DFT results

compound	symmetry	system	observed	functional	remark	result
AlCu	-	(100) thin film, thickness ≈ 11 Å, In substituted for the outermost Al	-	r2SCAN meta-GGA	-	theoretical band-gap energy 0.00 eV
ordered HfSn₀.₅Si₀.₅O₄	I-4m2	Ge at the Sn position, 1/4 substitution	-	SevenNet-l3i5 (machine-learned potential)	-	ΔE_sub -1.65 eV
ordered TiGe₀.₅Si₁.₅	C2	(100) surface plane, 8.5 Å thick film	-	SevenNet-l3i5 (machine-learned potential)	-	E_surf 1.56 J/m²
thortveitite (scandium pyrosilicate)	-	-	-	HSE06 hybrid DFT	-	theoretical minimum direct energy gap 6.648 eV
ordered In₀.₅Al₀.₅As₀.₂₅P₀.₅Sb₀.₂₅	Pm	-	-	r2SCAN meta-GGA	-	atomic volume 25.7 Å3/atom
4H-carborundum	P6₃mc	-	SiC (27-layer polytype, R3m): volume = 10.34 Å³/atom (diffraction)	DFT (PBE)	-	atomic volume 10.5 Å3/atom
sinoite (disilicon dinitride oxide)	-	neutral native Si interstitial, 40-atom simulation cell, with respect to the elemental phases	-	DFT-LDA	doubtful: it includes the strain energy of another functional's geometry	defect formation energy 4.98 eV
Zr2SSe3	Cm	sheet, 1 layer	-	r2SCAN+D3(BJ)	-	valence band maximum below the vacuum level 6.07 eV
hexagonal tantalum disilicide	-	(0001) surface plane, 6.6 Å thick film	TaSi2 (P6222): work function = 4.71 eV (298 K)	DFT (PBE)	-	WF 4.20 eV
TiTaCN	R3m	-	-	DFT-LDA	-	electronic density of states near the Fermi level (within about 0.4 eV) 0.333 states/eV per atom
orthorhombic MgSiN2	Pna21	-	MgSiN2 (Pna21): smallest direct gap = 6.35 eV (film, optical transmittance)	PBE+D3(BJ)	-	theoretical minimum direct energy gap 4.378 eV
hexagonal yttrium(III) oxide	P-3m1	(0001) surface plane, 11.6 Å thick film	Y2O3 (Ia-3): electron affinity = 1.84 eV	DFT (PBEsol)	-	E_vac − E_CBM 2.21 eV
SnPb₅S₄Se₂	P2/m	neutral Se vacancy (site 1 of 2), 24-atom supercell	-	r2SCAN meta-GGA	-	average outward displacement of the defect's nearest neighbors -0.100 Å; displacement d_max of the most displaced host atom 0.134 Å
MnVO₄	Pmn2₁	-	-	MACE-MPA-0 (machine-learned potential)	-	lowest Γ-point phonon frequency excluding acoustic modes (imaginary reported as negative) -67.87 cm⁻¹
ordered Ga₀.₅Al₀.₅P	P3m1	(11-20) surface plane, 11.5 Å thick film	-	revPBE	doubtful: it includes the strain energy of another functional's geometry	E_surf 0.64 J/m²
ordered Cd₀.₈Zn₀.₂Te	Imm2	-	-	DFT (PBE)	-	harmonic mean of the directional hole effective masses 0.159 m_0
ordered Ga₀.₂Al₀.₈P	Cm	neutral P vacancy (site 2 of 5), 30-atom supercell	-	DFT (PBE)	doubtful	total spin moment per cell 0.375 μB; maximum site-projected spin moment 0.045 μB
B1 strontium monoselenide	-	(110) surface plane, 19.7 Å thick film	bulk SrSe (Fm-3m): band gap = 3.81 eV (single crystal, optical spectra)	DFT-LDA	-	theoretical band-gap energy 1.62 eV
ordered RuGe₀.₅Si₀.₅	P2₁	(100) surface plane, 14.3 Å thick film	-	DFT (PBEsol)	-	average nearest-neighbor distance 2.425 Å; film thickness t from the outermost nuclear positions 12.79 Å; minimum nearest-neighbour distance 2.380 Å
ordered Sn₀.₅Ge₀.₅CrTe₃	-	atomically thin sheet	-	revTPSS	doubtful	E_vac − E_CBM 4.69 eV
ordered Na₀.₇₅Li₀.₂₅I	R-3m	(10-10) surface plane, 6.5 Å thick film	-	DFT (PBE)	-	average nearest-neighbor distance 2.905 Å; film thickness t from the outermost nuclear positions 6.065 Å; minimum nearest-neighbour distance 2.568 Å
C54 TiSi2	Fddd	-	a = 4.8, b = 8.27, c = 8.55 Å (quoted from Rosenkranz and Frommeyer, on the paper's own axes)	DFT (PBEsol)	-	lattice parameter along the a axis 4.760 Å; lattice parameter b 8.176 Å; cell length c 8.503 Å
WMo3Te8	Pmm2	neutral Mo vacancy (site 1 of 3), 24-atom cell, from the pure elements	-	PET-OMat-S (machine-learned potential)	doubtful: it includes the strain energy of another functional's geometry	defect formation energy 2.90 eV
Ba4Zn3CdO4Se4	Pm	-	-	PW91	-	CBM effective mass 0.32 m_0
Au3Ag3Sn2	P-6m2	neutral Sn vacancy (site 2 of 2), 24-atom cell	-	DFT (PBEsol)	-	average outward displacement of the defect's nearest neighbors -0.081 Å; displacement d_max of the most displaced host atom 0.129 Å
TiNbO₄	Pnc2	(010) surface plane, 7.0 Å thick film	-	MACE-MPA-0 (machine-learned potential)	-	E_surf 0.96 J/m²
MgHgZnS₃	P3m1	(11-20) surface plane, 4.0 Å thick film	-	DFT (PBEsol)	-	valence band maximum below the vacuum level 6.35 eV
ordered Co₂Hf₀.₅Zr₀.₅Si₂	Cmmm	-	-	MACE-MPA-0 (machine-learned potential)	-	isotropic shear modulus μ (Hill approximation) 100.9 GPa; modulus of elasticity (Hill average) 257.1 GPa; isotropic Poisson ratio (VRH) 0.273; longitudinal wave velocity of the polycrystalline aggregate 6.534 km s⁻¹; aggregate shear-wave velocity V_S 3.649 km s⁻¹; elastic Debye temperature θ_D 507.5 K
MnP-type vanadium(II) sulfide	-	(100) surface plane, 11.7 Å thick film	-	DFT (PBEsol)	doubtful: it includes the strain energy of another functional's geometry	E_surf 1.45 J/m²
CsGaS₂-mC16	-	-	volume = 30.83 Å³/atom (diffraction)	PET-OMAD-S (machine-learned potential)	-	atomic volume 30.2 Å3/atom
trinickel tetrasulfide (Ni₃S₄)	I4₁/amd	Mg at the Ni position (6-fold site), 1/12 substitution	-	DFT (PBEsol)	-	lattice parameter along the a axis 6.640 Å; cell length c 9.375 Å; ⟨d_NN⟩ (dopant site, 6-fold coordination) 2.424 Å; atomic volume change ΔΩ/Ω_0 2.565 %
aluminum trichloride (AlCl₃)	R-3c	neutral native Al interstitial, 32-atom supercell	-	PBE+D3(BJ)	doubtful	total spin moment per cell 0.023 μB; maximum site-projected spin moment 0.003 μB